Computed values

Crystal & Space group & System & Functional & Remark & Result & experiment \\
\hline
FeTaGe & P-62m & - & r2SCAN meta-GGA & doubtful: the cells may be in different spin or electronic states, so their differences needn't come from the stated change & average DOS within approximately ±0.4 eV of the Fermi level 0.686 states/eV per atom & - \\
tetrataenite (FeNi) & - & - & SOGGA & - & average DOS within approximately ±0.4 eV of the Fermi level 0.815 states/eV per atom; spin polarisation of the electronic states near the Fermi level -38.44 %; largest single-site spin moment (m_max) 2.633 μB & FeNi (alloy, Fm-3m): ordered moment = 2.6 μB (for Fe, neutron diffuse scattering) \\
ReMo2ZrS8 & Pmm2 & bismuth substituting for molybdenum (site 2 of 2), 1 out of 4 & DFT-LDA & - & average DOS within approximately ±0.4 eV of the Fermi level 0.422 states/eV per atom & - \\
La6SnGe & P4/mmm & neutral La vacancy (next to 8 La and 4 Sn), 32-atom cell & HSE06 hybrid DFT & - & average DOS within approximately ±0.4 eV of the Fermi level 0.964 states/eV per atom & - \\
CuYMg4 & Cmmm & manganese substituting for magnesium (site 6 of 6), 1 out of 32 & vdW-DF-C09 & - & average DOS within approximately ±0.4 eV of the Fermi level 0.573 states/eV per atom; spin polarisation of the electronic states near the Fermi level -5.76 %; net magnetic moment of the simulation cell (spin only) 3.794 μB; largest single-site spin moment (m_max) 4.015 μB & - \\
Ga8PdMg2 & P4/mmm & - & HSEsol & - & average DOS within approximately ±0.4 eV of the Fermi level 0.307 states/eV per atom & - \\
Zr4Ta4Se15S & P3m1 & - & HISS & - & average DOS within approximately ±0.4 eV of the Fermi level 0.286 states/eV per atom & - \\
Ge5Si2C & Cm & neutral Li interstitial, 32-atom cell & GAM & - & average DOS within approximately ±0.4 eV of the Fermi level 0.098 states/eV per atom & - \\